| Crystal | Symmetry | Case | Theory | Remark | Result | experimental value |
|---|---|---|---|---|---|---|
| 4Ha-NbSe2 | - | Br-on-Se substitution (site 1 of 4), 1/24 substitution | rev-vdW-DF2 | - | N(E) within ~0.4 eV of EF 0.730 states/eV per atom | - |
| lithium magnesium ruthenium oxide (Li2MgRuO4) | P2/m | neutral Li on the Ru site, 32-atom host supercell, chemical potentials taken from the elemental phases | PBEsol | doubtful: the cell isn't fully relaxed | defect formation enthalpy ΔHf -1.14 eV | - |
| Mn3Fe3PtNi intermetallic | P4mm | - | PBEsol | doubtful | N(E) within ~0.4 eV of EF 1.234 states/eV per atom; near-EF spin polarization -1.31 %; maximum local spin moment 2.086 Bohr magnetons | - |
| Ca4GeS5 | I4 | - | r2SCAN | - | harmonic mean of the directional hole effective masses 0.805 m_0; median of the optical transition energies 5.527 eV | - |
| Fe2Co2Pd | - | (101) film, about 11 Å thick (on the ordered crystal's own axes), with Pt for the outermost Co | r2SCAN | doubtful: the cells may differ in a second way, such as a distortion that only some of them made, so their differences needn't come from the stated change | magnetic moment per atom 1.84 Bohr magnetons per atom | - |
| RuCuAl | F-43m | - | HISS | - | computed maximum gap around the Fermi energy 0.243 eV; computed occupied-unoccupied gap 0.243 eV | - |
| CoPtCu | P4mm | (110) surface, 7.6 Å film | PBEsol | - | E_vac − EF 5.18 eV | - |
| BrCs2I3Sn | Immm | neutral I on the Br site, 35 atoms/cell | r2SCAN | - | mean radial displacement of the defect's first coordination shell (positive outward) 0.142 Å; maximum change in position of a host atom 0.142 Å | - |
| Ag5Cu | - | (010) film, about 8 Å thick ({11-20} on the underlying hexagonal axes), with Cd for the outermost Ag | PBEsol | - | average nearest-neighbour interatomic distance 2.681 Å; vertical distance between the top and bottom atoms 7.354 Å; substituent–host NN distance in the slab 2.751 Å | - |
| I4O3W2 | C2/m | - | r2SCAN+rVV10 | - | a 15.01 Å; b lattice parameter 7.492 Å; lattice constant c 9.343 Å; density 6.639 g/cm3; average nearest-neighbour interatomic distance 2.261 Å; lattice angle β of the conventional cell 118.4 ° | b = 7.488 Å (single crystal, 100 K, single-crystal X-ray diffraction, on the paper's own axes) |
| SrMgAl4 intermetallic | P-3m1 | - | PBEsol | doubtful | N(E) within ~0.4 eV of EF 0.490 states/eV per atom | - |
| AsAu3Ba6P2 | Immm | - | r2SCAN | - | Hill-averaged shear modulus GH 23.21 GPa; E_Hill 58.52 GPa; mixing enthalpy with respect to Fm-3m Ba2AuP and Fm-3m Ba2AuAs -0.089 meV/atom; ν_VRH 0.261; longitudinal wave speed cL in a polycrystal 3.214 km/s; polycrystalline transverse sound velocity 1.828 km/s | - |